Computed values

## In₂GeTe (space group I4̄2d, #122)
r²SCAN results
volume: 32.8 Å³ per atom

## PdSeBr (space group C2/m)
vdW-DF-cx results
hole mass (harmonic mean over directions): 2.010 m_e

## MnAg2Sn (space group Fm-3m)
DFT-LDA results
net magnetic moment: 0.99 μB per atom

## Hf₄Co₂NiIr (space group Pmm2, #25)
GGA-PBEsol results
formation energy: -0.57 eV per atom

## V₂TiReS₈ (space group Pmm2, #25)
r²SCAN results
computed band gap: 0.00 eV

## LiTbNiSn (space group F4̄3m, #216)
PET-OMat-S (machine-learned potential) results
formation energy: -0.60 eV per atom

## Sr₂Au₃AlGe₄ (space group P4̄m2, #115), uniaxially strained by +1.6% along [001], zero transverse strain
MS-B86bl results
density of states within about 0.2 eV of the Fermi level: 0.301 states/eV per atom

## PdAgZnAl (space group P4̄3m, #215)
HSEsol results
computed band gap: 0.00 eV

## Sr₂Ni₆Sn (space group C2/m, #12)
SevenNet-l3i5 (machine-learned potential) results
volume: 17.0 Å³ per atom

## B₄BiAsSb₂ (space group Amm2, #38)
HSE results
onset of strong absorption (10 per μm): 3.262 eV
reflectance at 589 nm: 29.46 %
refractive index at 589 nm: 3.374
extinction coefficient at 589 nm: 0.028
refractive index at 193 nm: 2.384
extinction coefficient at 193 nm: 3.194

## Cl (chlorine) (space group Cmce, #64), under 6 GPa
rev-vdW-DF2 results
volume: 20.1 Å³ per atom
expt.: Cl (Cmce) at ambient pressure: volume 29.12 Å³/atom (160 K, diffraction)

## Ge₂PbCl₇F (space group Cm, #8)
HSE results
computed smallest direct gap: 3.281 eV
hole mass (harmonic mean over directions): 1.909 m_e